* ZrIr in Cmcm, no spin: DFT (r2SCAN) formation energy per atom -0.9 eV atom⁻¹
* tetragonal TlInSe₂ in I4/mcm: perturbation theory (r2SCAN) high-frequency dielectric constant used as input to AMSET 8.4
* BaWN3 in C2/m, (100) surface: DFT (r2SCAN) (remark: may be polar) surface energy σ 0.8 J/m²
* Zr2PtSi2 in C2/m, (10-1) surface: DFT (r2SCAN) electron work function 3.9 eV
* Zn₂Sn₂SbP₃ in C2: an independent-particle absorption spectrum (r2SCAN, shifted to G0W0's gap) calculated offset of the absorption edge above Eg 0.14 eV, birefringence at 589 nm 0.547, real part of the complex refractive index at 589 nm 4.30
* Y2PtSi in Amm2: r2SCAN, from the Fermi surface direction-averaged plasma frequency 2.82 eV
* Na₂AlRhO₄ in C2/m: hybrid DFT (HSE06) calculated Eg (direct) 3.68 eV
* Co₅Al₄Si in P4/mmm: DFT (r2SCAN) rigidity modulus 118 GPa, E-modulus 295 GPa
* LiCeF5 in I41/a: r2SCAN+rVV10 rigidity modulus 39 GPa, E-modulus 98 GPa
* Cu₂GaBS₄ in I4̄, (101) surface: DFT (r2SCAN) surface energy σ 0.5 J/m²
* Zn₂As₂O₇ in C2/c: Boltzmann equation in r2SCAN ratio of coherence conductivity κc to total lattice thermal conductivity κL at 300 K (BTE with the r2SCAN functional) 21.89 %, ratio of maximum to minimum directional lattice thermal conductivity at 300 K from the Boltzmann transport equation with the r2SCAN functional 1.65, lowest directional κL at 300 K (r2SCAN, phonon BTE) 1.85 W m⁻¹ K⁻¹, average phonon linewidth-to-frequency ratio at 300 K from the Boltzmann transport equation with r2SCAN 4.16 %, directionally averaged lattice contribution to the thermal conductivity at 300 K (DFT, r2SCAN) 2.41 W m⁻¹ K⁻¹
* B2 ScZn in Pm-3m, gap: HSE06, wavelength: 193, period: 100, width: 30, height: 150: Meep, on r2SCAN wire-grid polarizer extinction ratio at 193 nm 19.1 dB, 193 nm transmittance as a wire-grid polarizer 38 %
* LiSbTeO₆ in P3̄1c, (0001) surface: DFT (r2SCAN) (remark: may be polar) surface energy σ 0.8 J/m²
* In2(CN2)3 in R-3c: a fit to the RPA's screening (on r2SCAN's bands) inverse screening length 1.29 Å⁻¹
* Fe₂Zn in P3̄m1, (213̄0) surface: r2SCAN+rVV10 surface energy σ 2.3 J/m²
* InZr2Se4 in P2/m: r2SCAN+rVV10, from the Fermi surface direction-averaged plasma frequency 2.78 eV
* CuSc5Se4 in I4/m: DFT (r2SCAN) net magnetization 0.0 μB/atom
* SrCa2(PO4)2 in R-3m: hybrid DFT (HSE06) calculated Eg (direct) 7.41 eV, density 3.84 g cm⁻³, energy relative to competing phases 34 meV/atom
* LiMnVO₄ in Cmcm: hybrid DFT (HSE06) thermal-conductivity-weighted median phonon mean free path at 300 K from HSE06 BTE calculations 17.5 nm, relative weight of the four-phonon channel in the scattering of phonons that carry heat, from HSE06-based Boltzmann transport at 300 K 7.2 %, HSE06 lattice thermal conductivity for 50 nm grains normalized to the bulk value at 300 K 67.9 %
* orthorhombic Gd₂TiO₅: DFT (r2SCAN) thermal-conductivity-weighted median phonon mean free path at 300 K from r2SCAN BTE calculations 71.9 nm, four-phonon scattering fraction for heat-carrying modes at 300 K from the Boltzmann transport equation with r2SCAN 3.4 %
* CaZnGa₄ in Cmcm: DFT (r2SCAN) rms group velocity of electrons at the Fermi energy 8.30 10⁵ m/s, a-axis plasma frequency 5.96 eV, b-axis plasma energy ħω_p 4.71 eV, plasma frequency along the c axis 5.11 eV
* Hg2CdTe2S in I-4m2, start: HSE06: G₀W₀@HSE06 with spin-orbit coupling classification margin from one-shot GW 0.51 eV, E_inv (G0W0, negative for inverted bands) 0.51 eV
* w-AlN: DFT (r2SCAN) density 3.27 g cm⁻³, energy relative to competing phases -1623 meV/atom, energy of cohesion 5.82 eV atom⁻¹ [measured: density 3.26 g/cm³ (2H), cohesive energy 267 kcal/mol]
* tetragonal TaO(PO₄), (001) surface: DFT (r2SCAN) IP 9.2 eV
* Sr₂Ru₃O₁₀ in C2: hybrid DFT (HSE06) calculated Eg (direct) 1.76 eV
* FeB-type MnB in Pnma: DFT (r2SCAN) average volume per atom 8 Å3/atom [measured: volume 8.59 Å³/atom (300 K, diffraction)]
* SiAsN₃ in P2₁, (101̄) surface: DFT (r2SCAN) surface energy σ 1.3 J/m²
* CuS2 in Pnnm: anisotropic Eliashberg theory in r2SCAN Tc (anisotropic Eliashberg, r2SCAN, any SOC correction included) 0.6 K
* MgZn₂Se₃ in Cc: r2SCAN+rVV10 density 4.60 g cm⁻³, energy relative to competing phases 20 meV/atom, energy of cohesion 3.24 eV atom⁻¹
* rutile SnO₂ in P4₂/mnm: an independent-particle absorption spectrum (r2SCAN, shifted to HSE06's gap) calculated offset of the absorption edge above Eg 0.78 eV, birefringence at 589 nm 0.073, real part of the complex refractive index at 589 nm 1.98 [measured: size of the birefringence 0.096 (cassiterite (tetragonal)), refractive index 1.997 (tetragonal, 293 K)]
* α-NaAlO₂: DFT (r2SCAN) B0 150 GPa
* Rh₅Pt₄ in I4/mmm: DFT (r2SCAN) density 16.48 g cm⁻³, energy relative to competing phases 4 meV/atom, energy of cohesion 5.55 eV atom⁻¹, density of states at the Fermi level 1.63 per eV per atom